{"compound": "pyrite cobalt disulfide", "system": "spins ferromagnetic", "experimental value": "CoS2 (pyrite, Pa-3): saturation moment per atom 0.3 μB", "method": "PBE", "net magnetic moment μ [μB/atom]": 0.29}
{"compound": "In2MnFeO6", "space_group": "#146", "method": "revPBE", "remark": "not the ground state", "net magnetic moment μ [μB/atom]": 0.72}
{"compound": "MnCoB2", "space_group": "#31", "experimental value": "Co0.5Mn0.5B (alloy, Pnma): saturation moment per atom 0.4245 μB (VSM)", "method": "PBE", "net magnetic moment μ [μB/atom]": 0.49}
{"compound": "MgMn4S6", "space_group": "#148", "method": "r2SCAN", "net magnetic moment μ [μB/atom]": 0.05}
{"compound": "ZnMnSb2", "space_group": "#129", "method": "AM05", "remark": "not the ground state", "net magnetic moment μ [μB/atom]": 0.00}
{"compound": "MnFe2Al", "space_group": "#139", "experimental value": "MnFe2Al (Fm-3m): saturation moment per atom 0.395 μB (magnetization)", "method": "HSEsol", "net magnetic moment μ [μB/atom]": 0.00}
{"compound": "CrMn3Te4", "space_group": "#12", "method": "HSE03", "net magnetic moment μ [μB/atom]": 0.12}
{"compound": "CoNiAl2", "space_group": "#63", "system": "+1% biaxial strain in the (001) plane", "method": "PBE", "net magnetic moment μ [μB/atom]": 0.12}
{"compound": "manganese(II) telluride (MnTe)", "space_group": "#194", "system": "+6.75% shear strain between [11-20] and [0001]", "method": "PBEsol", "net magnetic moment μ [μB/atom]": 0.00}
{"compound": "neodymium cuprate (Nd2CuO4)", "space_group": "#139", "system": "+4.5% uniaxial strain along [100]", "method": "r2SCAN", "remark": "doubtful: the cells may be in different spin or electronic states, so their differences needn't come from the stated change", "net magnetic moment μ [μB/atom]": 0.83}
{"compound": "Co5Pd", "space_group": "Amm2", "method": "SCAN", "net magnetic moment μ [μB/atom]": 1.56}
{"compound": "AuMn", "space_group": "#221", "method": "PBE", "net magnetic moment μ [μB/atom]": 0.00}
{"compound": "BaSrCoNiO5", "space_group": "#47", "system": "-3% biaxial strain in the (100) plane", "method": "PBE", "net magnetic moment μ [μB/atom]": 0.44}
{"compound": "FeCo2Ni", "space_group": "#123", "system": "+1% uniaxial strain along [100]", "method": "PBE", "net magnetic moment μ [μB/atom]": 1.53}
{"compound": "rutile-type ferrous fluoride", "system": "+1% uniaxial strain along [001]", "experimental value": "FeF2 (amorphous): saturation moment per atom 1.3 μB (film, approximate; saturated at high field, below 21 K, magnetization)", "method": "PBE", "net magnetic moment μ [μB/atom]": 0.00}
{"compound": "SnMoCl4", "space_group": "P2/m", "method": "rev-vdW-DF2", "net magnetic moment μ [μB/atom]": 0.37}
{"compound": "Sr2TiRuO6", "space_group": "#87", "system": "+2.4% biaxial strain in the (001) plane", "method": "LDA", "net magnetic moment μ [μB/atom]": 0.17}
{"compound": "CaCu5-type LaCo5", "system": "-0.8% biaxial strain in the (11-20) plane", "experimental value": "unstrained LaCo5 (CaCu5 type, P6/mmm): saturation moment per atom 1.18 μB (4.2 K)", "method": "PBEsol", "net magnetic moment μ [μB/atom]": 1.12}
{"compound": "CoNi2Cl6", "system": "freestanding sheet", "method": "PBEsol", "net magnetic moment μ [μB/atom]": 0.78}
{"compound": "Fe3Co2", "space_group": "I4/mmm", "system": "+2.25% biaxial strain in the (001) plane, other dimensions held", "method": "revPBE", "net magnetic moment μ [μB/atom]": 2.31}
{"compound": "PVO4", "space_group": "#65", "system": "-1.2% biaxial strain in the (001) plane", "method": "r2SCAN", "net magnetic moment μ [μB/atom]": 0.00}
{"compound": "MnBiSbTe4", "system": "freestanding sheet, +1.2% biaxial strain in its plane", "method": "PBE+U", "net magnetic moment μ [μB/atom]": 0.71}
{"compound": "BaMn3SnO9", "space_group": "P-6c2", "method": "PBE+U", "net magnetic moment μ [μB/atom]": 0.64}
{"compound": "V2Te3", "space_group": "#163", "method": "PBEsol", "net magnetic moment μ [μB/atom]": 0.68}